Calculated properties

[ωB97X-D3(BJ)] gaseous SnCl3(OSiMe3)⁺, doublet, cation of: trichloro(trimethylsiloxo)tin: minimum center–ligand bond length r(Sn–Cl) = 2.245 Å, longest center-to-ligand Sn–Cl distance = 2.274 Å, tin–oxygen distance = 1.972 Å, minimum Cl-Sn-Cl angle = 112 degrees, maximum Cl-Sn-Cl angle = 116 degrees, smallest Cl–Sn–O valence angle = 103 degrees
[RPBE] Al at the Rh(111)‖3C-SiC(111) coincidence interface, SiC being Si-terminated, 1 solute per 0.75 nm², 4:3 surface unit cell match, twist angle 30°, SiC strain 0.7% and 0.7% (remark: not checked against measurements; an idealized interface, with no sites tried inside the SiC): minimum segregation energy over all sites, relative to a substitutional site in bulk Rh (negative if bound) = -0.07 eV
[PBEsol on r²SCAN+rVV10 geometries] In/Cl co-substituted anatase TiO₂ with 1 In on the Ti sublattice and 1 Cl on the O sublattice per 8 f.u., stress-free P1 structure, lowest-energy arrangement identified, parent anatase axes, a ≤ b (remark: not checked against measurements; functionals give different forms of the anatase cell): average Born effective charge of Cl along the a axis = -0.51 e, average Z*bb(Cl) = -2.40 e, mean Born effective charge Z*cc of Cl = -1.07 e, average Born effective charge of O along the a axis = -3.05 e, average Z*bb(O) = -2.37 e, mean Born effective charge Z*cc of O = -2.62 e
[LDA] wz-ZnO with La and compensating vacancies on 12.5% and 6.25% of the cation lattice sites, respectively, zero pressure, one Zn₃₉La₆O₄₈ SQS (remark: not checked against measurements): unit-cell dimension a = 3.248 Å, c-axis length = 5.212 Å
[HSE06 ΔSCF] SiO₂ on the {0001} faces of 4H-SiC, O atom (bonded to 2 Si at 1.67 to 1.68 Å with an angle of 120°; 5.9 Å from the defect's centre; 1.0 Å into the amorphous SiO2 from the interface at the Si face (0001) of 4H-SiC) at interstitial H (charge -1; 4.7 Å into the amorphous SiO2 from the interface at the C face (000-1) of 4H-SiC) in a stack (remark: atoms' shifts narrowly missed their lab check; one small model of the interface): EB − ⟨EB⟩ for O 1s (average taken inside the amorphous SiO₂ without the defect) = -0.96 eV
[harmonic transition-state theory on RPBE//rev-vdW-DF2] reaction SiClOCH(CH2N(CH3)2)(CH3)* → SiOCH(CH2N(CH3)2)(CH3)* + Cl* on Ni/Si-terminated NiSi(010) (axes b < a < c) (remark: the surface itself rearranges): log₁₀ of the forward rate constant kf (s⁻¹) at 200 °C = 8.2, log₁₀ of the forward rate constant kf (s⁻¹) at 300 °C = 8.9, log₁₀ of the forward rate constant kf (s⁻¹) at 400 °C = 9.5, log10 of the backward rate constant in site⁻¹ s⁻¹ at 300 °C and unit coverages = 5.6
[B2GP-PLYP-D3(BJ)//ωB97X-D3(BJ)] formation of the NH₃⁺/HfCl₃⁻ ion pair in electron collisions with free HfCl₃(NH₃) molecules (remark: not checked against measurements): thermochemical onset at 0 K = 9.74 eV
[ωB97M-V//ωB97X-D3(BJ)] Mg(OH)⁻ + OH channel of dissociative attachment to Mg(OH)₂ in the gas phase (remark: not checked against measurements): thermochemical onset at 0 K = 3.51 eV
[r²SCAN+rVV10] atomic H adsorbed on bare 4H-SiC(11-20), adsorbate loading of 0.93 per nm²: shortest adsorbate–surface H–C distance = 1.10 Å
[scalar-relativistic r²SCAN] pair of neutral Ti and Cd atoms in vacuum, lowest-energy electronic state found: energy of the next electron configuration found above the lowest at 1.3 Å separation = 0.39 eV, energy of the next electron configuration found above the lowest at 1.4 Å separation = 0.23 eV, energy of the next electron configuration found above the lowest at 1.5 Å separation = 0.26 eV, energy of the next electron configuration found above the lowest at 1.6 Å separation = 0.63 eV, energy of the next electron configuration found above the lowest at 1.8 Å separation = 0.77 eV, energy of the next electron configuration found above the lowest at 2 Å separation = 0.54 eV
[PBEsol] silver(111) surface in Fm-3m, unreconstructed surface (remark: not checked against measurements): workfunction = 4.57 eV [expt.: work function = 4.6 eV (fcc, (111) face, 300 K, UPS secondary electron cutoff)]
[BEEF-vdW on rescaled rev-vdW-DF2 geometries] subsurface oxygen occupying an interstitial position in Si-terminated tetragonal MoSi₂(112), O coverage 4.8 atoms/nm² (4 per cell), most weakly bound atom at its most stable site 2.15–4.3 Å below the surface, the rest staying adsorbed (remark: the same calculation in rev-vdW-DF2 missed its lab check on pure metals; a host atom moved far off its site): energy relative to adsorbed O = 3.68 eV
[r²SCAN-D4//ωB97X-D3(BJ)] Al(CH₃)₃ + SiHCl₃ → Al(SiCl₃)(CH₃)₂ + CH₄ (silylation, gas phase) (remark: not checked against measurements): ΔH‡ (298 K, singlet path, vs. separated reactants) = 89.7 kJ/mol
[B2GP-PLYP-D3(BJ)//ωB97X-D3(BJ)] dissociative electron capture by AuCl to give Au + Cl⁻ in the gas phase (remark: not checked against measurements): thermochemical onset at 0 K = -0.67 eV
[r²SCAN+rVV10] wurtzite Al₀.₆₇Sc₀.₃₃N with 8.33% Y on the cation sublattice, (0001) film, εxx = εyy = +1%, single SQS cell (Al₂₈Sc₁₆Y₄N₄₈) (remark: this method missed its lab check): thickness coupling coefficient kt² = 27.4 %
[a collision-limit estimate on ωB97M-V//PBE0-D3(BJ)] the gas-phase reaction SiH3(OSiH3) → SiH2(OSiH3) + H (remark: not checked against measurements): log10 of an upper bound on the high-pressure rate constant in s⁻¹ at 200 °C = -25.8, log10 of an upper bound on the high-pressure rate constant in s⁻¹ at 300 °C = -18.2, log10 of an upper bound on the high-pressure rate constant in s⁻¹ at 400 °C = -12.9